DFT results

Q: What does MS0 give for VNi5 intermetallic (space group Cmmm)?
A: The N(E) within ~0.2 eV of E_F is 1.138 states/eV per atom.

Q: What does HSE06 give for the barium ruthenium rhodium germanide Ba2RuRhGe2 (space group P-4m2) (-0.5% uniaxial strain parallel to [100])?
A: The lowest optical phonon frequency at Γ (imaginary shown as negative) is 63.79 cm^-1.

Task: estimate the PBEsol result for CoAg4Sn intermetallic (space group C2/m).
Answer: lowest optical phonon frequency at Γ (imaginary shown as negative) 61.12 cm^-1

Experimentally, unstrained AlCo2Ta (Fm-3m) has a saturation moment per atom of 0.375 μB.
Task: estimate the WC result for Heusler AlCo2Ta (-0.75% uniaxial strain parallel to [110]).
Answer: net spin moment 0.5 μB/atom

Q: What does r²SCAN+D3(BJ) give for BiSb3Te6 (space group Pm) (remark: without LO-TO splitting)?
A: The top zone-centre optical mode is 168 cm^-1.

Q: What does PBEsol give for HfTaNbIr intermetallic (space group F-43m)?
A: The lowest optical phonon frequency at Γ (imaginary shown as negative) is 145.3 cm^-1.

In the lab, Te3SeO8 (P-1) shows a volume of 14.64 Å³/atom (diffraction).
Task: estimate the SCAN+rVV10 result for Te3SeO8 (space group Pm).
Answer: atomic volume 15 Å³ per atom

Task: estimate the HSE06+D3(BJ) result for Mo2Ti2S5Te3 (space group P3m1).
Answer: elastic constant C33 79.79 GPa, elastic constant C44 19.39 GPa and Poisson's ratio ν_H in the Hill approximation 0.296

Task: estimate the r²SCAN-L result for wurtzite-kesterite ZnAg2SiS4.
Answer: atomic volume 21 Å³ per atom

Q: What does PET-OMAD-S (machine-learned potential) give for Al4PAs2Sb (space group P-42m)?
A: The ΔE_f is -0.4 eV per atom.

Q: What does DSH give for the barium lead oxide BaPb2O3 (space group Imma) (same cell size and shape as BaSn2O3)?
A: The calculated minimum direct energy gap is 2.599 eV.

Q: What does LC-ωPBE+SOC give for monoclinic BaCO3 (space group P21/m) (at 8 GPa)?
A: The calculated energy band gap is 12.3 eV.

Task: estimate the PET-OMat-S (machine-learned potential) result for the scandium zirconium zinc nitride Sc2ZrZnN (space group P4/mmm).
Answer: atomic volume 17 Å³ per atom

Task: estimate the LDA result for the tin lead silicide Sn2PbSi5 (space group Cm) (remark: without LO-TO splitting).
Answer: top zone-centre optical mode 488 cm^-1

Task: estimate the CAM-B3LYP result for Al2In2PAs3 (space group P3m1).
Answer: atomic volume 25 Å³ per atom

Q: What does M06-2X give for the barium gallium indium sulfide BaGaInS4 (space group P4/nbm) (same cell size and shape as SrGaInS4)?
A: The calculated energy band gap is 6.1 eV.